According to optB88-vdW, trigonal GeSe2 (germanium diselenide) [P-3m1, #164] has a lowest optical phonon at the zone centre (negative if imaginary) of 104.9 cm⁻¹.
According to GGA-PBE, hexagonal NaMo3O9 [P6/mmm, #191] has a density of states within about 0.4 eV of the Fermi level of 0.155 states/eV per atom.
According to GGA-PBEsol, vacancy-ordered double perovskite cesium tellurium chloride (remark: without LO-TO splitting) has a top optical phonon of 280 cm-1. In experiments on it, the highest zone-centre phonon is 286 cm⁻¹ (powder, Raman).
At the GGA-PBEsol level, monoclinic NbW3Si8 [C2/m, #12] shows a computed band gap of 0.00 eV.
At the DFT-LDA level, orthorhombic In4Al2B2Sb3As5 [Amm2, #38] (+2.25% shear deformation between [100] and [010]) shows an energy relative to the unstrained cell of 0.820 meV/atom and a shear stress of 0.482 GPa.
According to GGA-PBE, orthorhombic Pt3Zn3AlSn [Amm2, #38] (under 3 GPa pressure) has a volume of 15.6 Å³/atom.
At the DFT-LDA level, orthorhombic NiCrO4 (nickel chromate) [Cmcm, #63] (+1.6% biaxial strain in (001), no Poisson relaxation) shows a largest spin moment on one atom of 1.046 μB, an energy relative to the unstrained cell of 4.143 meV/atom and a mean in-plane stress, positive in tension of 4.377 GPa.
At the GGA-PBEsol level, trigonal Ba2NF [P-3m1, #164] (under biaxial strain of +1.5% in the (0001) plane) shows a volume of 22.3 Å³/atom.
According to GGA-PBEsol, tetragonal HfTi3O8 [I-42m, #121] has a volume of 10.0 Å³/atom.
At the PBEsol+D3(BJ) level, hexagonal AgAlO2 (silver aluminate) [P63/mmc, #194] (+1.5% biaxial strain in (0001), no Poisson relaxation) shows a mean electron mass of 0.49 m_e.
According to GGA-PBEsol, tetragonal CaHfCd6 [P4/mmm, #123] has a lattice constant a of 6.201 Å, a lattice constant c of 4.515 Å, a density of 8.542 g/cm³, a mean distance to the nearest neighbour of 3.032 Å, a shortest distance from Ca to its first shell of neighbours of 3.101 Å and a longest distance from Ca to its first shell of neighbours of 3.213 Å.
According to GGA-PBE, trigonal ZnSiN2 (zinc silicon nitride) [P3m1, #156] (under 6 GPa pressure) has a lattice constant a of 3.041 Å, a lattice constant c of 5.214 Å, a density of 4.832 g/cm³, a mean distance to the nearest neighbour of 1.781 Å, a shortest distance from Zn to its first shell of neighbours of 1.940 Å and a longest distance from Zn to its first shell of neighbours of 2.075 Å.
At the GGA-PBEsol level, monoclinic tungsten diphosphide shows an energy of formation of -0.48 eV/atom.
According to DFT-LDA, hexagonal LaY [P-6m2, #187] (+3.6% biaxial strain in (0001), no Poisson relaxation) has a density of states within about 0.2 eV of the Fermi level of 1.892 states/eV per atom, a mean Fermi velocity of 2.714 10⁵ m/s and a mean in-plane stress, positive in tension of 2.676 GPa.
According to HSE06 hybrid DFT, Cs2BiSbO4 [C2] has a computed band gap of 3.26 eV.
According to GGA-PBEsol, tetragonal RuO2 (ruthenium dioxide) [P42/mnm, #136] (under biaxial strain of -1.2% in the (001) plane) has a volume of 10.1 Å³/atom. Experimentally, unstrained RuO2 (P42/mnm) has a volume of 10.45 Å³/atom (diffraction).